Calculated properties

## Pd2Ta (space group I4/mmm)
r2SCAN results
magnetic moment: 0.00 μB/atom

## W3ZrScC5 (space group P3m1)
r2SCAN results
magnetic moment: 0.00 μB/atom

## tetraarsenic trisulfide (As4S3) (space group P213)
HSE06 results
calculated VBM–CBM gap: 2.89 eV

## Ni2Re (1 0 1) (space group Immm), slab: large
r2SCAN results
r²SCAN adsorption energy of H2O: -0.82 eV
r²SCAN adsorption energy of NH3: -1.33 eV
E_ads(H2O) − E_ads(NH3) (r2SCAN): 0.51 eV

## HgIn32Sn8S31 (space group P1)
r2SCAN results
modulus of rigidity: 18 GPa
modulus of elasticity: 45 GPa

## BaTb2O4 (space group C2/m)
HSE06 results
remark: 4f levels left out
calculated VBM–CBM gap: 4.61 eV

## In3Tl2LiF12 (space group C2)
r2SCAN+rVV10 results
atomic volume: 17.7 Å^3/atom

## Rb14Si4Te3F24 (space group R3)
r2SCAN results
bulk modulus B0: 17 GPa

## CdZn2F6 (space group Pnma)
HSE06 results
calculated VBM–CBM gap: 5.55 eV

## SnLa2 (space group I4/mmm)
r2SCAN+rVV10 results
bulk modulus B0: 48 GPa

## Li23N8H (10-10) (space group P3m1)
r2SCAN results
E_surf: 0.63 J m⁻²

## Ti4MgC2N3 (space group R-3m)
r2SCAN results
atomic volume: 9.9 Å^3/atom

## Pd3NiSi4 (space group C2/m), neutral vacancy on the Ni sublattice (VNi), in the nickel-rich limit
r2SCAN results
E_f: 0.99 eV

## IrRh5Se8 (space group P2)
r2SCAN results
bulk modulus B0: 134 GPa

## VCuTl2Se4 (space group Fddd)
DD-r2SCANH with spin-orbit coupling results
bandgap difference (lowest direct − fundamental, DD-r2SCANH): 0.15 eV

## NaAs (1 0 -1) (space group P21/c)
r2SCAN+rVV10 results
E_surf: 0.43 J m⁻²

## Pt2Ni2B (space group P63/mmc)
r2SCAN results
remark: the magnetic order is undecided
maximum atomic magnetic moment μ_max: 0.13 Bohr magnetons
μ0M: 0.07 T
absolute spin polarisation at the Fermi level: 18 %
energy by which FM order is favored over the best competing order: 1 meV per magnetic atom

## strontium aluminate (SrAl2O4) (space group C2)
r2SCAN results
electronic contribution to the dielectric constant from r2SCAN: 2.75

## Mo14V14O76Se (space group R3)
r2SCAN+rVV10 results
ρ: 3.83 g/cm3
formation energy with respect to competing phases: 114 meV atom⁻¹
E_coh per atom: 5.71 eV per atom

## NaCl-type americium monotelluride
HSE06 results
calculated VBM–CBM gap: 0.00 eV

## Bi4TlK5Se2S8 (space group R-3m)
r2SCAN+rVV10 results
atomic volume: 27.1 Å^3/atom

## CuGe2N3 (space group Cmc21)
HSE06 results
calculated lowest direct bandgap: 1.63 eV
calculated electronic band gap Eg with SOC included: 1.41 eV

## Al7Gd4Ca2Si3O23N (space group C2)
PBEsol, at the excited state's structure results
Ce³⁺ 5d-to-CB energy separation ΔE: 0.59 eV

## orthorhombic palladium diselenide (space group Pbca)
r2SCAN+rVV10 results
sliding energy barrier: 8.49 meV Å⁻²
sliding barrier ΔE_slide (larger value if there are two inequivalent gaps): 8.49 meV Å⁻²

## InTaF8 (space group Cmmm)
r2SCAN+rVV10 results
modulus of rigidity: 31 GPa
modulus of elasticity: 78 GPa

## CrGd2SiO8 (space group I-4m2)
r2SCAN results
remark: the magnetic order is undecided
magnetic moment: 0.00 μB/atom

## SnBeMg15Si15As24P8 (space group P1)
r2SCANh results
atomic volume: 22.6 Å^3/atom

## niobium digermanide (NbGe2) (space group I4/mmm), O at an interstitial site (O_i)
r2SCAN results
remark: in a cell of 15 atoms
binding energy Eb of one inserted O atom: 0.90 eV
relaxation volume Ω_rel of an interstitial oxygen atom: 11.5 Å³

## Sr3Y8CuF32 (space group Cm)
r2SCAN0 results
ρ: 4.65 g/cm3
formation energy with respect to competing phases: 58 meV atom⁻¹

## Si18S35 (space group P1)
r2SCAN+rVV10 results
bulk modulus B0: 31 GPa

## beta-lead(II) fluoride
r2SCAN+rVV10 results
atomic volume: 17.1 Å^3/atom
measured: volume 17.38 Å³/atom (diffraction)

## Hf2Sc3B4N3 (space group P63mc)
PBEsol results
formation energy: -1.54 eV per atom